Computed values

LDA gives ScTiZr6Cu4 (I4mm, #107) (-1.2% (001) biaxial strain) an average DOS within approximately ±0.4 eV of the Fermi level of 0.754 states/eV per atom. r2SCAN predicts that Ga2AlBP4 (R3m) has a volume of 18.2 A^3/atom. CHGNet 0.3.0 (machine-learned potential) gives Sr2CuZnO4 (P4/mmm, #123) ((001) biaxial strain, ε∥ = +2%, ε⊥ = 0) an energy relative to the unstrained structure of 6.782 meV/atom and a direction-averaged in-plane stress σip (positive for tension) of 3.309 GPa. LDA gives WRh3 (Pm-3m, #221) a frequency of the lowest Γ-point optical mode (negative values denote imaginary frequencies) of 105.9 cm-1. HSE06+D3(BJ) predicts that NaTaOCl4 (C2) has a computed Eg (direct) of 4.150 eV. PBEsol gives Heusler ScCu2In (Fm-3m, #225) an elastic constant C44 of 79.82 GPa, an isotropic Poisson ratio (VRH) of 0.299, a polycrystalline longitudinal sound velocity of 4.879 km/s, a transverse acoustic velocity vT in polycrystalline form of 2.613 km/s and an elastic Debye temperature θD of 346.4 K. LDA gives VPd2Au (P4/mmm, #123) an average DOS within approximately ±0.2 eV of the Fermi level of 0.870 states/eV per atom and a ⟨vF⟩ of 4.182 10⁵ m/s. RS-DDH gives MgCd3Te4 (P3m1, #156) (under uniaxial strain of -1% in the [1-100] direction) a computed Eg of 1.89 eV. PBEsol gives TlGa3Al2As6 (P3m1, #156) a frequency of the lowest Γ-point optical mode (negative values denote imaginary frequencies) of 26.81 cm-1. LDA gives RuNO2F6 (Cmmm) a maximum site-projected spin moment of 1.472 μ_B. HSE06 predicts that ScAgSeTe (R-3m, #166) (under an applied pressure of 1 GPa) has a computed Eg (direct) of 2.121 eV. PET-OMat-S (machine-learned potential) predicts that TaAs2 (tantalum diarsenide) (P6_422, #181) has an E_form of -0.12 eV/atom. r2SCAN gives pyrite-type SnO2 (Pa-3) (+1% uniaxial strain along [111]) a computed Eg (direct) of 1.603 eV. In experiments on unstrained SnO2 (P42/mnm), the band gap is 3.6 eV (300 K, optical). PBEsol gives Sc3TiSn2N2 (P3m1, #156) (remark: without LO-TO splitting) an ω_max(Γ) of 519 cm-1. HSE12 predicts that RuTiAl (I4mm) (+6.75% shear strain between [110] and [001]) has a computed Eg of 0.00 eV. PBEsol predicts that In4NAs3 (Amm2, #38) (-2.25% (001) biaxial strain) (remark: without LO-TO splitting) has an ω_max(Γ) of 438 cm-1. optB88-vdW predicts that Cd2PtAg (Pmmm) has a volume of 18.3 A^3/atom. MACE-MPA-0 (machine-learned potential) predicts that Hf2IrAl3 (R-3m, #166) has an E_form of -0.70 eV/atom. LDA gives NaAlSe2 (C2/c, #15) a volume of 23.1 A^3/atom. MACE-MPA-0 (machine-learned potential) predicts that NbMo2Pt (P4_2/mmc, #131) has a VRH shear modulus G of 71.17 GPa, a Hill-averaged Young's modulus of 193.4 GPa, an elastic constant C11 of 390.3 GPa, an elastic constant C12 of 145.1 GPa, an elastic constant C13 of 152.3 GPa and an elastic constant C33 of 375.2 GPa. AM05 predicts that MgIn2S4 (I-42m) has a CBM effective mass of 0.21 m₀. PET-OMAD-S (machine-learned potential) gives Al3P2Sb (Cm, #8) a frequency of the lowest Γ-point optical mode (negative values denote imaginary frequencies) of 53.98 cm-1. PBEsol+U gives MgCdZn3Se5 (Imm2, #44) a hole effective mass mh* harmonically averaged over directions of 0.307 m₀. optB86b-vdW predicts that Si2CGe (Pmm2, #25) has an average DOS within approximately ±0.2 eV of the Fermi level of 0.109 states/eV per atom.